First-principles data

DFT-r2SCAN run on AlGa₇P₈ [#156], -3% biaxial strain in the (0001) plane, other dimensions held finished: calculated VBM–CBM gap = 1.58 eV
DFT-PBEsol run on Fe3Co2Ni7 [Amm2] finished: calculated VBM–CBM gap = 0.00 eV
DFT-PBE run on Cd₂MgS₂Se [#156], on the lattice of MgZn2S2Se finished: calculated VBM–CBM gap = 1.83 eV
DFT-r2SCAN run on Ba2YInSe5 [Cmc21], +1.5% biaxial strain in the (001) plane finished: calculated VBM–CBM gap = 1.55 eV; vs measured: unstrained Ba2YInSe5 (Cmc21): band gap = 2.31 eV (powder, diffuse reflectance)
DFT-PBE run on Zn₂Ta [#194], +2% biaxial strain in the (0001) plane finished: calculated VBM–CBM gap = 0.00 eV
PBE+U run on HfSiN₂O [#4], on the lattice of GeSiN2O finished: calculated VBM–CBM gap = 3.32 eV
DFT (LDA) run on Zr₂FeLiO₆ [#25], at 8 GPa finished: calculated VBM–CBM gap = 0.00 eV
DFT-PBEsol run on Al₃NO₃ [#166], -1% uniaxial strain along [0001] finished: calculated VBM–CBM gap = 4.13 eV
r2SCAN+rVV10 run on Ti₃HfO₈ [#10] finished: calculated VBM–CBM gap = 2.42 eV
DFT-PBEsol run on RuMnAs [#189], +3% biaxial strain in the (0001) plane, other dimensions held finished: calculated VBM–CBM gap = 0.00 eV
HSE06@PBE run on Si₂CO₆ [#5], at 5 GPa finished: calculated VBM–CBM gap = 8.52 eV
DFT-PBE run on ZrZnK₂O₄ [#216] finished: calculated VBM–CBM gap = 1.82 eV